Relaxed structures from a DFT study of Sb on Al's site in MgAl2O4 (Fd-3m)

They can include metastable forms and reference structures, such as a clean host or a free molecule. Learned potentials proposed many of the starting structures, and made any amorphous part.

A periodic cell (Al23Mg12O48Sb, charge -1, net moment 1 μB), relaxed in DD-RSH-CAM:
84
Lattice="-8.0847 -4.0424 4.0424 -4.0424 4.0424 8.0847 -4.0424 8.0847 -4.0424" pbc="T T T"
Al -6.075 8.095 -1.996
O -3.812 4.36 -1.855
O -5.918 6.197 -1.921
Al -3.95 6.222 -1.913
O -9.848 4.028 -0.168
Al -7.99 4.048 -0.084
O -6.016 7.962 -0.076
Al -2.02 2.028 -0.002
O -7.924 5.901 0.037
Al -6.058 6.069 0.006
O -4.192 6.236 -0.025
O -3.922 1.912 0.116
O -6.1 4.176 0.088
Mg -11.204 4.883 0.924
Mg -7.081 1.031 1.016
Mg -7.105 9.096 1.029
O -7.907 4.067 1.776
O -3.933 0.116 1.913
O -2.15 1.917 1.917
Al -8.167 5.916 1.925
O -6.199 5.941 1.933
O -8.305 7.777 1.864
O -10.086 2.029 2.041
Al -4.037 2.026 2.027
Al -6.042 4.042 2.007
O -10.116 6.064 2.012
Al -10.021 0.122 2.107
O -5.924 2.135 2.137
O -4.141 3.936 2.141
O -8.152 -0.106 2.182
O -12.295 4.028 2.279
Mg -5.048 -1.022 3.049
Mg -8.998 3.209 3.129
Mg -5.061 7.085 3.074
O -8.408 5.605 3.719
O -10.263 7.777 3.822
O -8.217 -1.938 3.911
O -4.153 2.14 3.937
O -5.935 3.926 3.934
O -9.945 -0.106 3.976
Al -8.08 0.005 4.047
Al -4.038 4.047 4.049
Al -10.203 5.916 3.961
Sb -8.082 8.092 4.045
O -6.215 0.115 4.12
Al -6.055 2.024 4.055
Al -12.211 4.048 4.138
O -7.943 1.947 4.185
O -10.351 4.067 4.221
O -12.091 5.901 4.204
O -5.897 8.403 4.273
O -7.748 10.581 4.379
Mg -11.111 1.031 5.047
Mg -7.097 5.059 5.03
Mg -11.098 9.096 5.022
O -8.007 0.115 5.913
O -3.924 4.168 5.946
O -10.195 5.94 5.929
Al -6.139 -0.113 5.988
O -6.153 1.865 5.974
O -12.04 4.175 6.027
Al -8.072 2.024 6.073
Al -10.12 4.042 6.085
Al -12.122 6.069 6.069
O -12.203 7.962 6.111
Al -14.123 8.095 6.053
O -9.99 2.135 6.203
O -8.193 3.926 6.192
O -14.049 6.197 6.21
O -5.964 6.229 6.163
Mg -9.078 -1.022 7.079
Mg -5.019 3.035 7.108
Mg -9.054 7.085 7.066
O -12.153 6.236 7.935
O -8.19 2.14 7.974
O -9.987 3.936 7.986
Al -10.101 2.026 8.09
Al -8.078 4.047 8.09
O -10.214 0.116 8.194
O -12.012 1.912 8.206
O -6.181 4.168 8.204
Al -14.04 6.222 8.178
O -10.211 1.917 9.977
Al -12.129 2.027 10.108

A periodic cell (Al23Mg12O48Sb, charge -2), relaxed in DD-RSH-CAM with forces of up to 0.18 eV/Å left:
84
Lattice="-8.0847 -4.0424 4.0424 -4.0424 4.0424 8.0847 -4.0424 8.0847 -4.0424" pbc="T T T"
Al -6.084 8.103 -1.979
O -5.915 6.22 -1.925
Al -3.931 6.275 -1.9
O -3.79 4.428 -1.836
O -9.775 4.077 -0.21
Al -7.943 4.048 -0.13
Al -2.013 2.02 -0.01
O -6.058 4.175 0.05
O -7.899 5.898 0.013
Al -6.058 6.07 0.006
O -4.216 6.243 -0.002
O -6.058 7.964 -0.038
O -3.918 1.914 0.106
Mg -11.232 4.786 0.894
Mg -7.085 1.043 1.015
Mg -7.143 9.089 1.089
O -7.864 4.017 1.703
O -3.938 0.119 1.911
O -2.162 1.923 1.918
Al -8.183 5.862 1.909
O -6.202 5.918 1.938
O -8.323 7.712 1.86
Al -4.038 2.027 2.027
Al -6.031 4.033 1.991
O -10.149 6.029 1.975
Al -10.016 0.16 2.112
O -10.048 2.063 2.077
O -5.914 2.128 2.135
O -4.135 3.933 2.14
O -8.146 -0.103 2.182
O -12.337 4.077 2.353
Mg -5.047 -1.033 3.051
Mg -5.119 7.091 3.113
Mg -8.968 3.305 3.159
O -8.498 5.326 3.628
O -10.276 7.709 3.8
O -8.214 -1.945 3.912
O -4.155 2.137 3.949
O -5.939 3.935 3.935
Al -10.218 5.861 3.943
O -9.943 -0.104 3.982
Al -8.08 0.004 4.047
O -6.214 0.113 4.114
Al -6.059 2.032 4.063
Al -4.048 4.047 4.057
Sb -8.083 8.099 4.05
O -7.943 1.953 4.183
Al -12.257 4.049 4.185
O -12.116 5.897 4.228
O -10.424 4.017 4.263
O -7.662 10.854 4.465
Mg -11.112 1.042 5.042
Mg -7.145 5.143 4.983
Mg -11.038 9.089 4.982
O -8.013 0.113 5.911
O -3.924 4.159 5.948
O -10.191 5.918 5.925
Al -6.144 -0.153 5.983
O -6.16 1.859 5.967
Al -14.107 8.103 6.043
Al -8.064 2.032 6.067
Al -10.137 4.034 6.096
O -12.077 4.174 6.071
Al -12.122 6.069 6.07
O -12.166 7.964 6.069
O -9.992 2.129 6.213
O -8.193 3.935 6.187
O -14.053 6.22 6.213
O -5.958 6.234 6.169
Mg -9.014 7.09 7.008
Mg -9.074 -1.032 7.08
Mg -4.973 2.95 7.155
O -12.131 6.241 7.912
O -8.179 2.137 7.972
O -9.987 3.933 7.993
Al -10.101 2.027 8.088
Al -8.07 4.047 8.078
O -10.215 0.119 8.189
O -12.022 1.915 8.209
O -6.179 4.159 8.204
Al -14.028 6.274 8.195
O -13.976 4.425 8.335
O -10.21 1.923 9.964
Al -12.138 2.02 10.114

A periodic cell (Al23Mg12O48Sb, charge -3, net moment 1 μB), relaxed in DD-RSH-CAM with forces of up to 0.15 eV/Å left:
84
Lattice="-8.0847 -4.0424 4.0424 -4.0424 4.0424 8.0847 -4.0424 8.0847 -4.0424" pbc="T T T"
Al -6.088 8.103 -1.964
O -5.918 6.234 -1.9
Al -3.916 6.28 -1.88
O -3.681 4.479 -1.725
O -9.769 4.066 -0.221
Al -7.93 4.048 -0.143
Al -2.008 2.018 -0.012
O -6.043 4.171 0.04
O -7.894 5.88 -0.006
Al -6.06 6.073 0.007
O -4.224 6.263 0.023
O -6.073 7.973 -0.026
O -3.916 1.919 0.095
Mg -11.24 4.75 0.881
Mg -7.098 1.041 1.009
Mg -7.177 9.061 1.146
O -7.853 4.029 1.695
O -8.416 7.679 1.765
O -3.943 0.126 1.911
O -2.16 1.924 1.919
Al -8.199 5.871 1.896
O -6.204 5.919 1.925
O -10.168 5.959 1.947
Al -4.037 2.029 2.023
Al -6.028 4.041 1.976
Al -9.981 0.201 2.135
O -10.021 2.135 2.093
O -5.912 2.134 2.131
O -4.131 3.932 2.139
O -8.122 -0.11 2.207
O -12.345 4.073 2.358
Mg -5.04 -1.031 3.066
Mg -5.177 7.119 3.145
Mg -8.956 3.345 3.166
O -8.502 5.341 3.624
O -10.392 7.658 3.691
O -8.211 -1.965 3.912
O -5.939 3.943 3.927
Al -10.235 5.858 3.927
O -9.911 -0.11 3.999
Al -8.077 0.005 4.044
O -4.158 2.138 3.952
O -6.239 0.119 4.089
Al -6.064 2.038 4.061
Al -4.049 4.047 4.06
Sb -8.152 8.089 4.115
O -7.944 1.974 4.178
Al -12.273 4.048 4.199
O -12.139 5.874 4.236
O -10.431 4.022 4.271
O -7.653 10.838 4.472
Mg -11.115 1.039 5.021
Mg -7.15 5.159 4.985
Mg -10.968 9.056 4.955
Al -6.168 -0.193 5.948
O -8.032 0.119 5.879
O -10.215 5.904 5.928
O -6.169 1.872 5.953
O -3.916 4.151 5.95
Al -14.092 8.096 6.039
Al -8.062 2.034 6.061
Al -10.152 4.034 6.099
O -12.089 4.165 6.084
Al -12.123 6.066 6.071
O -12.155 7.967 6.054
O -9.993 2.128 6.213
O -8.2 3.938 6.188
O -14.04 6.219 6.214
O -5.943 6.222 6.179
Mg -8.986 7.124 6.937
Mg -9.052 -1.029 7.084
Mg -4.973 2.933 7.162
O -12.109 6.258 7.905
O -8.169 2.134 7.969
O -9.985 3.927 7.996
Al -10.097 2.023 8.09
Al -8.066 4.047 8.077
O -10.213 0.12 8.184
O -12.026 1.915 8.211
O -6.177 4.156 8.211
Al -14.011 6.266 8.21
O -13.882 4.458 8.426
O -10.205 1.919 9.966
Al -12.135 2.014 10.117

A periodic cell (Al23Mg12O48Sb, charge -4), relaxed in DD-RSH-CAM:
84
Lattice="-8.0847 -4.0424 4.0424 -4.0424 4.0424 8.0847 -4.0424 8.0847 -4.0424" pbc="T T T"
Al -6.103 8.095 -1.958
O -5.91 6.222 -1.911
Al -3.939 6.248 -1.878
O -3.621 4.522 -1.401
Al -7.915 4.019 -0.162
O -9.767 4.067 -0.231
O -7.858 5.804 -0.081
Al -2.006 1.999 -0.01
O -6.034 4.128 0.025
Al -6.065 6.061 -0.01
O -6.104 7.994 -0.041
O -3.92 1.901 0.092
O -4.272 6.326 0.062
Mg -11.253 4.728 0.877
Mg -7.099 1.031 1.013
Mg -7.23 9.021 1.207
O -8.535 7.602 1.369
O -7.861 4.022 1.682
O -3.956 0.119 1.913
O -2.171 1.91 1.915
Al -6.034 4.033 1.945
Al -8.193 5.883 1.863
O -6.217 5.894 1.881
Al -4.047 2.024 2.021
O -10.202 5.928 1.952
O -5.925 2.138 2.12
O -10.034 2.17 2.088
O -4.137 3.928 2.123
O -8.16 -0.106 2.194
Al -10.01 0.206 2.186
O -12.363 4.068 2.348
Mg -5.271 7.142 3.134
Mg -5.009 -0.992 3.193
Mg -8.977 3.372 3.157
O -8.52 5.342 3.606
O -10.314 7.664 3.644
O -8.202 -1.989 3.9
O -4.175 2.148 3.947
O -5.955 3.954 3.911
Al -10.245 5.863 3.899
Al -8.093 0.008 4.04
O -6.326 0.174 4.022
Al -6.092 2.054 4.047
Al -4.064 4.053 4.044
Sb -8.031 8.071 4.003
O -9.864 -0.156 4.055
O -7.985 2.005 4.177
Al -12.307 4.072 4.191
O -12.144 5.9 4.214
O -10.459 4.034 4.266
O -7.666 10.838 4.464
Mg -11.169 1.009 4.903
Mg -10.926 9.035 4.931
Mg -7.166 5.181 4.969
Al -6.179 -0.193 5.898
O -8.029 0.121 5.887
O -6.186 1.886 5.934
O -3.923 4.156 5.935
O -10.227 5.909 5.913
Al -8.087 2.04 6.048
O -12.145 7.952 6.027
Al -14.089 8.11 6.031
Al -10.177 4.034 6.086
O -12.122 4.186 6.089
Al -12.136 6.069 6.057
O -10.021 2.124 6.192
O -8.216 3.945 6.182
O -14.038 6.237 6.203
O -5.954 6.21 6.191
Mg -8.947 7.142 6.877
Mg -9.087 -1.021 7.065
Mg -4.969 2.922 7.139
O -12.124 6.237 7.903
O -8.175 2.126 7.955
O -10 3.924 7.984
Al -10.114 2.03 8.081
Al -8.077 4.042 8.075
O -10.226 0.135 8.176
O -12.053 1.931 8.204
O -6.184 4.138 8.208
Al -14.021 6.287 8.216
O -13.942 4.488 8.483
O -10.205 1.935 9.97
Al -12.139 2.019 10.113

A periodic cell (Al23Mg12O48Sb, charge -3, atomic moments summing to 0.6 μB), relaxed in r2SCAN with forces of up to 0.14 eV/Å left:
84
Lattice="-8.0847 -4.0424 4.0424 -4.0424 4.0424 8.0847 -4.0424 8.0847 -4.0424" pbc="T T T"
Al -6.1 8.089 -1.974
O -5.92 6.204 -1.927
Al -3.927 6.258 -1.891
O -3.717 4.442 -1.755
Al -7.928 4.037 -0.168
O -9.777 4.076 -0.224
Al -2.018 2.005 -0.02
O -6.039 4.147 0.018
O -7.903 5.869 -0.034
Al -6.067 6.056 -0.008
O -4.231 6.242 0.017
O -6.098 7.965 -0.031
O -3.932 1.911 0.085
Mg -11.259 4.735 0.872
Mg -7.117 1.027 1.002
Mg -7.186 9.057 1.168
O -7.871 3.998 1.681
O -8.435 7.659 1.715
O -3.959 0.105 1.905
O -2.167 1.914 1.91
Al -8.213 5.85 1.875
O -6.214 5.9 1.904
O -10.193 5.952 1.944
Al -4.048 2.013 2.019
Al -6.037 4.022 1.962
Al -10 0.184 2.135
O -10.04 2.123 2.096
O -5.93 2.113 2.124
O -4.136 3.922 2.129
O -8.129 -0.12 2.199
O -12.353 4.071 2.35
Mg -5.055 -1.037 3.064
Mg -5.222 7.102 3.132
Mg -8.968 3.34 3.163
O -8.511 5.335 3.616
O -10.384 7.675 3.708
O -8.212 -1.972 3.919
O -5.96 3.936 3.922
Al -10.247 5.86 3.915
O -9.937 -0.12 4.003
Al -8.092 -0.005 4.041
O -4.164 2.119 3.952
Sb -8.038 8.072 3.986
O -6.251 0.11 4.077
Al -6.08 2.024 4.056
Al -4.063 4.038 4.052
O -7.972 1.963 4.159
Al -12.293 4.037 4.197
O -12.155 5.874 4.221
O -10.446 4.004 4.258
O -7.671 10.824 4.457
Mg -10.972 9.062 4.937
Mg -11.128 1.029 5.018
Mg -7.152 5.172 4.968
Al -6.186 -0.193 5.949
O -8.055 0.11 5.885
O -3.933 4.139 5.949
O -10.212 5.912 5.909
O -6.175 1.856 5.957
Al -8.075 2.028 6.049
O -12.157 7.97 6.028
Al -14.1 8.094 6.027
Al -10.165 4.029 6.089
O -12.108 4.152 6.087
Al -12.132 6.061 6.057
O -10.006 2.119 6.199
O -8.205 3.94 6.168
O -14.045 6.216 6.203
O -5.966 6.218 6.166
Mg -8.991 7.098 6.916
Mg -9.071 -1.038 7.075
Mg -4.98 2.905 7.141
O -12.104 6.247 7.892
O -8.181 2.124 7.963
O -10.001 3.927 7.99
Al -10.115 2.019 8.08
Al -8.077 4.038 8.066
O -10.225 0.11 8.169
O -12.048 1.914 8.195
O -6.178 4.134 8.195
Al -14.013 6.267 8.2
O -13.852 4.458 8.426
O -10.219 1.919 9.962
Al -12.151 2.008 10.111
